Calculated properties

Formula  Space group  System  Functional  Remark  Result  lab value
monoclinic ordered Sc0.875In0.125N  C2/m, no. 12  C incorporated on the N sublattice (site 1 of 3), dopant: C, 12.5%  optB88-vdW  -  calculated largest gap near E_F 0.213 eV; calculated energy gap between occupied and unoccupied states 0.000 eV  -
Al6As5P  Cm  -  MS2  doubtful: it includes the strain energy of another functional's geometry  enthalpy of formation -0.62 eV/atom  -
orthorhombic In2GaAsSb2  Pmn2_1, no. 31  -  DFT (PBEsol)  -  cell length a 4.405 Å; cell length b 13.24 Å; unit cell dimension c 6.240 Å  -
orthorhombic ordered Ge1.5Si1.5N4  Imm2, no. 44  neutral H at an interstitial site, periodic cell with 28 atoms  DFT (PBE)  -  maximum change in position of a host atom 0.152 Å  -
trigonal Ge2InSbTe5  P3m1, no. 156  Bi incorporated on the Te sublattice (site 2 of 5), dopant: Bi, 5%  rev-vdW-DF2  -  cell length a 4.248 Å; unit cell dimension c 17.10 Å; mean dopant-site bond length (CN = 3) 2.873 Å; relative change in volume per atom -0.296 %  -
HfZrTi2Ge4Si4  C222  -  revTPSS  -  calculated electronic band gap 0.00 eV  -
(1 0 0) orthorhombic InGaAlSb3 surface  Imm2, no. 44  11.1 Å thick film  PBE+D3  doubtful: it includes the strain energy of another functional's geometry  surface energy σ 0.60 J m-2  -
(11-20) rhombohedral FePt surface  R-3m, no. 166  8.1 Å thick film  DFT (PBEsol)  -  surface energy σ 2.30 J m-2  -
(0 1 0) monoclinic In2AlP3 surface  Cc, no. 9  7.0 Å thick film  r2SCAN+D3(BJ)  -  electron affinity 3.71 eV  -
ω-Zr  P6/mmm  neutral C interstitial, 36-atom cell, from the pure elements  DFT (PBE)  -  formation enthalpy -1.58 eV  -
(1 0 0) monoclinic In3GaTe2Se2 surface  C2, no. 5  12.2 Å thick film  DFT-LDA  doubtful: the cells may differ in a second way, such as a distortion that only some of them made, so their differences needn't come from the stated change  calculated electronic band gap 0.51 eV  -
CdO  Fm-3m  (001) surface, 9.6 Å film  DFT (PBEsol)  -  DOS near E_F (about ±0.2 eV) 0.070 states/eV per atom  -
Ba5Si3  P4/ncc  As substituting for Si (next to 1 Si), 1 in 12  r2SCAN meta-GGA  -  substitution energy -1.61 eV  -
orthorhombic ordered NiGe0.5Si0.5  Pmn2_1, no. 31  -  MACE-MPA-0 (machine-learned potential)  -  bulk modulus B 148 GPa  -
rhombohedral Ga2LaYO6  R32, no. 155  -  DFT (PBE)  -  volume per atom 11.8 Å³ per atom  -
AlIn5WO12  P1  -  DFT (PBEsol)  doubtful: it includes the strain energy of another functional's geometry  energy relative to the composition-weighted average of In6WO12 and Al6WO12 in their R-3 forms 21.73 meV per atom  -
orthorhombic KMgAs  Pmmn, no. 59  Li incorporated on the Mg sublattice, biaxially strained by -3% in the ordered crystal's own (100) plane, 1 out of 8  SevenNet-l3i5+D3(BJ) (machine-learned potential)  -  substitution energy 0.24 eV  -
(10-10) trigonal LiGaS2 surface  P-3m1, no. 164  9.2 Å thick film  DFT (PBEsol)  -  surface energy σ 0.52 J m-2  -
alpha-PtO2  P-3m1, no. 164  freestanding sheet, 2 layers thick  DFT (PBEsol)  -  calculated electronic band gap 1.47 eV  PtO2 (P-3m1): band gap = 1.3 eV (film, optical)
sinoite (Si2N2O)  -  As incorporated on the O sublattice, 1 of 6 replaced  DFT (PBEsol)  -  total spin moment per cell 1 μB; largest local spin magnetic moment μ_spin 0.366 μB  -
monoclinic SnGeSb2Te2Se3  Cm, no. 8  -  MACE-MPA-0 (machine-learned potential)  -  maximum phonon frequency at Γ (simulation cell) 181.0 1/cm; energy relative to the composition-weighted average of SnGeSb2Te5 and SnGeSb2Se5 in their Cm forms 7.671 meV per atom  -
monoclinic ZrSnS2Se2  P2/m, no. 10  freestanding sheet, 2 layers thick  DFT-LDA  -  cleavage energy 0.26 J m-2  -
NaTl  Fd-3m  (001) surface, 11.2 Å film  PBE+D3(BJ)  doubtful  DOS near E_F (about ±0.2 eV) 0.438 states/eV per atom  -
(1 0 0) orthorhombic Cs2CuNbSe4 surface  Fddd, no. 70  7.1 Å thick film  DFT (PBEsol)  -  surface energy σ 0.85 J m-2  -
(0 1 0) monoclinic Ti6C5N surface  C2/m, no. 12  9.0 Å thick film  r2SCAN meta-GGA  -  DOS near E_F (about ±0.2 eV) 0.391 states/eV per atom  -
WMo3  R-3m  (0001) surface, 3.7 Å film  DFT-LDA  doubtful: it includes the strain energy of another functional's geometry  surface energy σ 3.71 J m-2  -
monoclinic Ti3MoSe4Te3S  Pm, no. 6  -  PBE+D3(BJ)  -  average nearest-neighbor distance around Ti (CN = 6) 2.630 Å  -
(0001) rhombohedral Mg surface  R-3m, no. 166  20.8 Å thick film  DFT (PBE)  -  DOS near E_F (about ±0.2 eV) 0.423 states/eV per atom  -
orthorhombic Cs4HFI2  Cmmm, no. 65  -  DFT (PBE)  -  volume per atom 43.9 Å³ per atom  -
InGaPSb  R3m  (11-20) surface, 8.4 Å film  PBE+D3(BJ)  doubtful: it includes the strain energy of another functional's geometry  surface energy σ 0.42 J m-2  -
(0 0 1) epsilon-FeSi-type NiSi surface  -  8.9 Å thick film  DFT-LDA  -  work function 4.85 eV  NiSi (Pnma): work function = 4.82 eV
diamond-cubic Ge  Fd-3m  (001) surface, 7.2 Å film, hydrogen-capped  DFT-LDA  -  electron affinity 3.56 eV  -